crystal & space group & system & method & remark & result & expt. \\
\hline
YGaOSe2 & P4/nmm & - & HISS+SOC & - & calculated bandgap 2.0 eV & - \\
Li$_{2}$TlGaTe$_{4}$ & I$\bar{4}$ & - & r2SCAN+D3(BJ) & - & calculated bandgap 1.2 eV & - \\
A15 Nb$_{3}$Ir & - & (001) in-plane biaxial strain of +1% & vdW-DF3-opt1 & - & mean density of states in a window of roughly ±0.2 eV centred on E$_{F}$ 0.707 states/eV per atom; energy relative to the unstrained structure 4.682 meV/atom; mean biaxial stress (tension positive) 4.783 GPa & - \\
NiAs-type PtSn & P63/mmc & +1.6% biaxial strain in the (11-20) plane & revTPSS & - & mean density of states in a window of roughly ±0.2 eV centred on E$_{F}$ 0.375 states/eV per atom; avg. Fermi velocity v$_{F}$ 9.553 10⁵ m/s; energy relative to the unstrained structure 5.130 meV/atom; mean biaxial stress (tension positive) 2.627 GPa & - \\
Ni2In-type MnCoGe & - & - & vdW-DF-cx & - & calculated bandgap 0.0 eV & - \\
HfIr$_{2}$Ga & I4/mmm & - & DFT-r2SCAN & - & ab-plane ρ × λ 79.22 10⁻¹⁶ Ω m²; bulk resistivity × MFP, c direction 5.819 10⁻¹⁶ Ω m² & - \\
Mg$_{5}$ZnO$_{6}$ & P$\bar{6}$m2 & (11$\bar{2}$0) biaxial strain, ε$_{∥}$ = +2%, ε$_{⊥}$ = 0 & DD-r2SCANH & - & calculated bandgap 5.8 eV & - \\
Cd2GeSe4 & I-42m & - & DFT-PBEsol & - & volume 28 Å3/atom & - \\
ZrRuCuZn & Pmmm & - & DFT-HSE06 & without LO-TO splitting & highest Γ-point phonon frequency 225 cm^-1 & - \\
NbIrCuPt & Pmmm & - & DFT-PBEsol & - & mean density of states in a window of roughly ±0.2 eV centred on E$_{F}$ 0.903 states/eV per atom; avg. Fermi velocity v$_{F}$ 3.213 10⁵ m/s; modulus of rigidity (Hill average) 74.87 GPa; E$_{VRH}$ 205.1 GPa; direction-averaged Drude plasma frequency 5.009 eV; ⟨ρλ⟩ (orientational average) 8.025 10⁻¹⁶ Ω m² & - \\
YNiCuSi$_{2}$ & I$\bar{4}$m2 & - & DFT-PBEsol & - & mean density of states in a window of roughly ±0.2 eV centred on E$_{F}$ 0.384 states/eV per atom; direction-averaged Drude plasma frequency 5.440 eV; intraband plasma energy for polarisation parallel to the basal plane 4.910 eV; c-axis unscreened plasma energy 6.370 eV; ⟨ρλ⟩ (orientational average) 11.34 10⁻¹⁶ Ω m²; ab-plane ρ × λ 13.84 10⁻¹⁶ Ω m² & - \\
TiCo$_{2}$Al & Fm$\bar{3}$m & cell parameters taken from TiAg$_{2}$Al & MACE-MPA-0 (machine-learned potential) & - & frequency of the lowest Γ-point optical mode (negative values denote imaginary frequencies) 96.66 cm^-1 & - \\
KLi$_{2}$F$_{3}$ & I4/mmm & - & DFT-r2SCAN & - & electron effective mass m* 0.63 m_0 & - \\
ZrSiSb$_{2}$ & Amm2 & - & SCAN & doubtful & mean density of states in a window of roughly ±0.2 eV centred on E$_{F}$ 0.111 states/eV per atom & - \\
Cs₂PoBrCl₅ & I4mm & (100) in-plane biaxial strain of +1% & TASK & - & calculated bandgap 4.2 eV & - \\
ordered Hg$_{0.25}$Zn$_{0.75}$Te & Amm2 & - & Stillinger-Weber (force field) & - & volume 30 Å3/atom & - \\
ordered In$_{0.25}$Ga$_{0.75}$P & P3m1 & (10$\bar{1}$0) biaxial strain, ε$_{∥}$ = -3.6%, ε$_{⊥}$ = 0 & r2SCAN0 & - & calculated bandgap 2.3 eV & - \\
TaNbMoRh & P4mm & - & PET-OMat-S (machine-learned potential) & - & frequency of the lowest Γ-point optical mode (negative values denote imaginary frequencies) 104.3 cm^-1 & - \\
rock salt MgO & - & +0.8% uniaxial strain parallel to [110] & rigid-ion Morse (force field) & - & volume 10 Å3/atom & unstrained MgO (Fm-3m): volume 9.34 Å³/atom (296 K, diffraction) \\
NiCuIn4 & P4/mmm & on the lattice of NiAuIn4 & DFT-HSE06 & without LO-TO splitting & highest Γ-point phonon frequency 165 cm^-1 & - \\
GaBAs$_{2}$ & R3m & under an applied pressure of 2.5 GPa & DFT-r2SCAN & - & unit-cell parameter a 3.662 Å; unit-cell edge length c 18.28 Å; mass density 5.407 g/cm^3; mean NN distance 2.163 Å; distance from boron to the closest atom in its first coordination shell 2.057 Å; largest B–ligand distance in the first coordination shell 2.209 Å & - \\
Zn$_{2}$OS & I$\bar{4}$2d & - & DFT-r2SCAN & - & hole effective mass (harmonic mean over directions) 0.551 m_0; highest Γ-point phonon frequency of the simulation cell 475.6 cm^-1 & - \\
beta-TeO$_{3}$ & - & (11$\bar{2}$0) biaxial strain, ε$_{∥}$ = -4.5%, ε$_{⊥}$ = 0 & GW (G₀W₀@HSE06) & - & calculated direct band gap 4.692 eV & - \\
ordered Mg$_{0.5}$Cd$_{0.25}$Zn$_{0.25}$Se$_{0.5}$S$_{0.5}$ & C2 & - & r2SCAN+D3(BJ)-ATM & - & formation enthalpy -1.2 eV per atom & - \\
ordered Mg$_{0.5}$Zn$_{0.5}$O & R$\bar{3}$m & +1.6% uniaxial strain parallel to [0001] & MACE-MPA-0 (machine-learned potential) & - & energy relative to the unstrained structure 2.050 meV/atom; uniaxial stress (+ tensile, − compressive) 4.146 GPa & - \\
In2Si2S3O3 & P1 & +2% uniaxial strain along [001] & DFT-HSE06 & - & unit-cell parameter a 5.518 Å; cell parameter along the b axis 5.694 Å; unit-cell edge length c 6.275 Å; mass density 4.103 g/cm^3; mean NN distance 1.911 Å; distance from silicon to the closest atom in its first coordination shell 1.629 Å & - \\
ceria (CeO$_{2}$) & Fm$\bar{3}$m & - & PET-OMat-S+D3(BJ) (machine-learned potential) & - & frequency of the lowest Γ-point optical mode (negative values denote imaginary frequencies) 275.3 cm^-1; lattice thermal conductivity at room temperature, averaged over x, y and z 14.38 W m-1 K-1; mean κ$_{lat}$ of the monoisotopic crystal at room temperature 14.40 W m-1 K-1 & thermal conductivity 11.5 W/(m K) (ceramic, 310.9 K, bulk density 6.20 g/cm3) \\
GaAl2As2Sb & Pm & - & DFT-PBEsol & - & v$_{L}$ (polycrystal) 5.056 km/s; v$_{t}$ (polycrystal) 2.870 km/s; elastic Debye temperature θ$_{D}$ 326.4 K & - \\
HfTeSe & C2/m & (100) in-plane biaxial strain of +0.75% & rVV10 & - & mean density of states in a window of roughly ±0.2 eV centred on E$_{F}$ 0.102 states/eV per atom; energy relative to the unstrained structure 0.909 meV/atom; mean biaxial stress (tension positive) 0.719 GPa & - \\
Ca2In3GaTe8 & Pm & - & GW (G₀W₀@r2SCAN) & - & calculated direct band gap 1.956 eV & - \\
AlMoSiN & P6$_{3}$mc & - & SCAN+rVV10 & - & volume 12 Å3/atom & - \\
Sc$_{2}$Zn$_{3}$Ge & R$\bar{3}$m & - & DFT-HSE06 & - & elastic constant C$_{33}$ 84.12 GPa; elastic constant C$_{44}$ 63.64 GPa; Poisson's ratio (Voigt–Reuss–Hill average) 0.260; v$_{L}$ (polycrystal) 4.996 km/s; v$_{t}$ (polycrystal) 2.844 km/s; elastic Debye temperature θ$_{D}$ 364.9 K & - \\